DFT results

| Crystal | Symmetry | lab value | Functional | Remark | Result |
|---|---|---|---|---|---|
| CuPt-ordered In2AsSb | R3m | - | PET-OMat-S (machine-learned potential) | - | volume per atom 33.1 Å³/atom |
| MgSeO | R3, no. 146 | - | PBE+D3(BJ) | - | harmonic mean of the directional hole effective masses 1.087 m₀ |
| IrPb | Pm-3m, no. 221 | IrPb (P63/mmc): volume = 19.21 Å³/atom (diffraction) | PET-OMAD-S (machine-learned potential) | - | volume per atom 18.8 Å³/atom |
| Pb4Sn2Sb2O13 | Imm2, no. 44 | - | SevenNet-l3i5 (machine-learned potential) | - | volume per atom 14.8 Å³/atom |
| CaHfNi10 | P6/mmm, no. 191 | - | PET-OMat-S (machine-learned potential) | without LO-TO splitting | ω_max(Γ) 372 cm⁻¹ |
| La2GaScO6 | P4/mmm, no. 123 | - | DFT (LDA) | doubtful | harmonic mean of the directional hole effective masses 0.773 m₀ |
| InP (indium(III) phosphide) | - | highest zone-centre phonon = 304 cm⁻¹ (at room temperature, by Raman scattering, on a single crystal) | SCAN | without LO-TO splitting | ω_max(Γ) 295 cm⁻¹ |
| Pb2SiN2Cl2 | C2/m | - | rVV10 | - | lattice constant a 11.11 Å; b lattice parameter 3.947 Å; cell parameter along the c axis 7.358 Å; theoretical density 5.757 g cm⁻³; nearest-neighbor distance averaged over all atoms 2.256 Å; lattice angle β of the conventional cell 104.5 ° |